First-principles data

We ran GGA-PBEsol on SnGe [F222, orthorhombic] and found that its longest distance from Sn to its first shell of neighbours is 3.039 Å.

When Zr2FeBiTe2 [P-4m2, tetragonal] (biaxial ε∥ = +1.5%, (001) plane) is calculated with MACE-MPA-0 (machine-learned potential), the energy relative to the unstrained cell is 3.985 meV/atom and the mean in-plane stress, positive in tension is 1.787 GPa.

We ran r2SCAN+rVV10 on Hf4CN3 [Pm-3m, cubic] (biaxial ε∥ = -1%, (001) plane) and found that its density of states within about 0.2 eV of the Fermi level is 0.253 states/eV per atom.

When β-GaS [P63/mmc] (+4.5% biaxial strain in the (0001) plane) is calculated with PET-OMAD-S+D3(BJ) (machine-learned potential), the volume is 22 Å³ per atom. When unstrained GaS (P63/mmc) is measured, the volume is 21.57 Å³/atom (diffraction).

When wurtzite GaAs is calculated with HSE, the theoretical smallest direct gap is 1.128 eV. Experimentally, GaAs (F-43m) has a band gap of 1.4 eV (300 K).

We ran revTPSS on Ti5Al2C3 MAX phase (biaxial ε∥ = +3%, (0001) plane) and found that its density of states within about 0.2 eV of the Fermi level is 0.314 states/eV per atom.

When Li3NbS4 [P-43m, cubic] is calculated with GGA-PBE, the volume is 29 Å³ per atom.

We ran GGA-PBEsol on Sc2GaAlO6 [R3, rhombohedral] and found that its mean electron mass is 0.70 electron masses.

When Au4Ga7Al [Amm2, orthorhombic] is calculated with GGA-PBEsol, the volume is 19 Å³ per atom.

We ran HSEsol on a nanosheet of SnGeO2 and found that its ionization potential is 6.1 eV.

When In4TeSeS2 [R3m, rhombohedral] is calculated with PBE+D3(BJ), the lattice constant a is 4.033 Å, the lattice constant c is 49.45 Å, the density is 5.219 g/cm³, the mean distance to the nearest neighbour is 2.651 Å, the shortest distance from In to its first shell of neighbours is 2.576 Å and the longest distance from In to its first shell of neighbours is 2.800 Å.

We ran SevenNet-0 (machine-learned potential) on HfGe2SiO8 [Pmmm, orthorhombic] (remark: without LO-TO splitting) and found that its top optical phonon is 899 cm⁻¹.